Calculated properties

PET-OMAD-S (machine-learned potential) gives monoclinic BaBiO3 (C2/m) (-1% [010] uniaxial strain) a cell volume per atom of 16.3 Å³/atom. Experiment gives unstrained BaBiO3 (C2/m) a volume of 16.42 Å³/atom (diffraction).
DFT-PBEsol gives B4NPSb2 (R3m) a formation energy from the elements of 0.43 eV per atom.
PET-OMAD-S (machine-learned potential) gives ZnIn2S4 (Fd-3m) (+0.8% [111] uniaxial strain) a cell volume per atom of 21.2 Å³/atom. Experiment gives unstrained ZnIn2S4 (Fd-3m) a volume of 21.21 Å³/atom (diffraction).
GW (G0W0@PBE) gives tungstenite (WS2) (P63/mmc) a calculated E_g of 1.51 eV. Experimentally, WS2 (P63/mmc) has a band gap of 1.4 eV (bulk, indirect).
DFT-PBEsol gives rutile TiO2 (P42/mnm) (-1% biaxial strain in the (001) plane) a frequency of the lowest Γ-point optical mode (negative values denote imaginary frequencies) of 92.20 cm-1.
DFT (r2SCAN) predicts that Sn2CSi5 (Cmm2) has a mass density of 3.971 g cm⁻³, an average nearest-neighbour interatomic distance of 2.214 angstrom, a lattice parameter along the a axis of 7.617 angstrom, a unit-cell parameter b of 7.763 angstrom, a c lattice constant of 5.513 angstrom and an average distance from the C site to its 4 nearest neighbors of 2.151 angstrom.
DFT-PBEsol predicts that an isolated sheet of CdP2SnS6 (remark: doubtful) has an E_vac − E_VBM of 5.61 eV.
DFT-PBE predicts that GaAlO3 (R3c) (biaxially strained by -3% in the (0001) plane) has a m_h* (harmonic average over directions) of 1.403 m_e and an energy relative to the unstrained structure of 28.34 meV per atom.
PET-OMat-S (machine-learned potential) predicts that NbBSn2 (R3m) has a cell volume per atom of 19.4 Å³/atom.
DFT (r2SCAN) predicts that YSc5In2N8 (R3m) (+3% [11-20] uniaxial strain) (remark: doubtful) has an effective mass of electrons of 0.56 m_e.
DFT (r2SCAN) predicts that FeRhAl2 (Fm-3m) has a mean carrier speed at the Fermi energy of 5.242 10⁵ m/s, a G_VRH of 128.7 GPa, an isotropic Young's modulus in the Voigt–Reuss–Hill (VRH) scheme of 319.0 GPa, a c11 of 360.4 GPa, a c12 of 126.3 GPa and a c44 of 137.0 GPa.
DFT (LDA) gives LaLuH6 (R-3m) (remark: doubtful) a near-Fermi-level density of states (DOS, window half-width ≈ 0.2 eV) of 0.049 states/eV per atom.